Computed values

With DFT-PBEsol, we obtain for Sr3S2Te (space group P-3m1) an electron effective mass m* of 0.38 m_0.
Calculations on Pd2InAl (space group P4/mmm) with HISS yield a N(E) within ~0.2 eV of EF of 0.261 states/eV per atom, an average electron speed at the Fermi level of 10.48 10⁵ m/s, a G_VRH of 52.62 GPa, a Hill Young's modulus EH of 141.1 GPa, an elastic stiffness constant C11 of 198.7 GPa and an elastic stiffness constant C12 of 124.1 GPa.
Calculations on ZrMoN (zirconium molybdenum nitride) (space group P4/nmm) with DFT-HSE06 yield a N(E) within ~0.2 eV of EF of 0.310 states/eV per atom.
With DFT-r2SCAN, we obtain for TaReSi (tantalum rhenium silicide) (space group P-62m) a calculated VBM–CBM gap of 0.00 eV. In the lab, TaReSi (Ima2) shows a band gap of 0 eV (a metal, no gap).
Calculations on SnHg2ZnTe4 (space group P3m1) with DFT-PBEsol yield a V/N of 34.8 Å3/atom.
With DFT-PBEsol, we obtain for Ge2 Hf1 O4 (space group P4_2/mbc) a calculated VBM–CBM gap of 1.87 eV.
With SevenNet-0 (machine-learned potential), we obtain for HfCu2Al (space group P63/mmc) a G_VRH of 35.26 GPa, a Hill Young's modulus EH of 98.08 GPa, an elastic stiffness constant C11 of 200.2 GPa, an elastic stiffness constant C12 of 142.3 GPa, an elastic stiffness constant C13 of 115.9 GPa and an elastic stiffness constant C33 of 200.4 GPa.
With SCAN+rVV10, we obtain for intermetallic Mg2NiAu (space group Fm-3m) an enthalpy of formation of -0.47 eV atom⁻¹.
With DFT-HSE06, we obtain for Ag1 Ge1 Li1 O3 (space group P2_12_12_1) a V/N of 12.6 Å3/atom.
With PBEsol+D3(BJ), we obtain for ordered Ga0.25Al0.75As0.25Sb0.75 (space group P3m1) a V/N of 26.7 Å3/atom.
Calculations on ordered Sr0.5Ca0.5RuSi0.25Ge0.75 (space group I4mm) (+2.4% biaxial strain in the (001) plane, other dimensions held) with rev-vdW-DF2 yield a calculated VBM–CBM gap of 0.00 eV.
With PET-OMAD-S (machine-learned potential), we obtain for ordered Si0.5Ge0.5 (space group I2_12_12_1) a G_VRH of 45.17 GPa, a Hill Young's modulus EH of 113.2 GPa, a ν (Hill average) of 0.253, a Vickers hardness HV from an empirical formula of 6.821 GPa, an isotropic aggregate VP of 5.891 km/s and an aggregate shear-wave velocity VS of 3.387 km/s.
Calculations on Al1 S3 Si1 (space group P-31m) with DFT (LDA) yield a G_VRH of 21.80 GPa, a Hill Young's modulus EH of 55.42 GPa, an elastic stiffness constant C11 of 170.0 GPa, an elastic stiffness constant C12 of 41.72 GPa and an elastic stiffness constant C13 of 7.95 GPa.
With HISS, we obtain for intermetallic NiInCu2 (space group I-4m2) (remark: without LO-TO splitting) a highest-frequency Γ mode without LO–TO splitting of 223 cm⁻¹.
Calculations on Al1 As2 Ga5 P4 (space group P3m1) (+2% uniaxial strain along [11-20]) with DFT-PBEsol yield a strain energy per atom of 2.980 meV/atom and a σ_uniaxial (tensile > 0) of 2.217 GPa.
Calculations on intermetallic Ti6Zn4AlCd (space group C2/m) with DFT (LDA) (remark: doubtful: it includes the strain energy of another functional's geometry) yield a Ti3Zn2Cd–Ti3Zn2Al mixing energy (Cmmm endmembers as reference) of -0.748 meV/atom.
Calculations on rutile-type tungsten dioxide (+1% biaxial strain in the (100) plane) with HSEsol+SOC yield a calculated VBM–CBM gap of 0.00 eV.
Calculations on intermetallic Ru2CuAl (space group I4/mmm) (on the lattice of Pt2CuAl) with DFT-PBEsol yield a N(E) within ~0.2 eV of EF of 1.515 states/eV per atom, an average electron speed at the Fermi level of 2.964 10⁵ m/s, an unscreened plasma energy averaged over polarisation directions of 5.755 eV, a Drude ħω_p (ab-plane component) of 5.929 eV, an unscreened plasma frequency along c of 5.391 eV and an orientationally averaged ρλ figure of merit of 5.432 10⁻¹⁶ Ω m².
With DFT-r2SCAN, we obtain for Sm6IrO12 (space group R-3) (remark: doubtful: the cell isn't fully relaxed) a hole effective mass (harmonic mean over directions) of 3.424 m_0 and a largest atomic spin magnetic moment of 4.876 μ_B.
Calculations on Sc2SnN3 (scandium tin nitride) (space group Immm) with r2SCAN+SOC yield a N(E) within ~0.2 eV of EF of 0.216 states/eV per atom.
With PBEsol+D3, we obtain for Mg2 S1 Te2 Zn1 (space group Imm2) an aggregate shear-wave velocity VS of 1.778 km/s and a Debye temperature (elastic) of 199.2 K.
Calculations on As3 Ga3 In1 N1 (space group Cm) with DFT-r2SCAN yield a density of 5.610 g/cc, an average nearest-neighbor distance of 2.240 angstrom, a lattice parameter a of 13.03 angstrom, a unit-cell parameter b of 3.871 angstrom, a length of lattice vector c of 6.717 angstrom and a conventional unit-cell parameter β of 100.5 °.
Calculations on Cu5Pd (space group R32) with EAM (force field) (remark: without LO-TO splitting) yield a highest-frequency Γ mode without LO–TO splitting of 247 cm⁻¹.
With DFT-r2SCAN, we obtain for ordered Rb0.5Na0.5ScS2 (space group P-6m2) an enthalpy of formation of -2.02 eV atom⁻¹.